Computed values

Calculations on SrAl2O7B2 in R32 with r2SCAN yield a static dielectric constant κ of 5.3.
Calculations on Al2Be2S5 in C2 with PBEsol yield a static dielectric constant κ of 7.9.
With r2SCAN+rVV10, we obtain for ZrCuTlSe3 in Cmcm a static dielectric constant κ of 48.5.
Measurements on Bi2O2Se (I4/mmm) find a static permittivity of 510 (in the basal plane, oscillator fit to far-infrared reflectivity). Calculations on bismuth oxyselenide (Bi2O2Se) in I4/mmm with r2SCAN+rVV10 yield a static dielectric constant κ of 237.3.
With r2SCAN, we obtain for bismuth phosphate (BiPO4) in P21/m a static dielectric constant κ of 22.5.
Calculations on Pb2BiNbO6 in R3 with HSE06 yield a static dielectric constant κ of 30.0.
Calculations on CsV3O12SeTe in P63 with r2SCAN yield a static dielectric constant κ of 12.3.
With r2SCAN+rVV10, we obtain for MgSbSe2I in C2/m a static dielectric constant κ of 23.5.
Calculations on boron thiophosphate (BPS4) in I222 with r2SCAN+D4 yield a static dielectric constant κ of 5.4.
With HSE06, we obtain for TiLuNa3O5 in C2/m a static dielectric constant κ of 26.8.
With PBEsol, we obtain for V2BiSmO8 in I-4m2 a static dielectric constant κ of 22.1.
Calculations on PdAsP in C2 with r2SCAN+rVV10 yield a static dielectric constant κ of 22.4.
Calculations on CuGe2P3 in Cc with r2SCAN+rVV10 yield a static dielectric constant κ of 17.0.
Calculations on MoHg2Te2O8 in C2/c with HSE06 yield a static dielectric constant κ of 12.3.
With r2SCAN, we obtain for WVCsO6 in P1 a static dielectric constant κ of 53.9.
Calculations on CeNBr in P4/nmm with r2SCAN+rVV10 yield a static dielectric constant κ of 26.0.
Calculations on AuCsS2 in P4/mbm with r2SCAN+rVV10 yield a static dielectric constant κ of 8.0.
With r2SCAN, we obtain for wolframite-type scandium tantalate a static dielectric constant κ of 22.3.
Calculations on calcium chromate (CaCrO4) in I41/amd with r2SCAN yield a static dielectric constant κ of 8.0.
With r2SCAN+rVV10, we obtain for Pb2KSbTe4 in R3m a static dielectric constant κ of 70.0.
With r2SCAN+rVV10, we obtain for AlInNa2S4 in I-4 a static dielectric constant κ of 7.4.
With r2SCAN+rVV10, we obtain for AlBe2CuTe4 in I-4 a static dielectric constant κ of 9.1.
With r2SCAN, we obtain for BeCu2Cl4 in I-42m a static dielectric constant κ of 5.5.
Calculations on RbB2F7 in C2 with r2SCAN yield a static dielectric constant κ of 4.0.
Calculations on CsPO3 in P21/c with HSE06 yield a static dielectric constant κ of 6.4.
With r2SCAN+rVV10, we obtain for lead fluoroiodide (PbIF) in Pnma a static dielectric constant κ of 25.7.
Calculations on BaHfB2O6 in R-3 with r2SCAN yield a static dielectric constant κ of 12.8.
Calculations on W2AlLi3O9 in P3c1 with r2SCAN yield a static dielectric constant κ of 45.4.
Calculations on tetragonal AuCsBr3 perovskite with r2SCAN+rVV10 yield a static dielectric constant κ of 16.2.
With r2SCAN, we obtain for TlNbWO6 in R3m a static dielectric constant κ of 25.4.
With r2SCAN+D4, we obtain for mercurous sulfate (Hg2SO4) in P2/c a static dielectric constant κ of 11.6.
Calculations on RbNaMg2F6 in R3 with PBEsol yield a static dielectric constant κ of 11.1.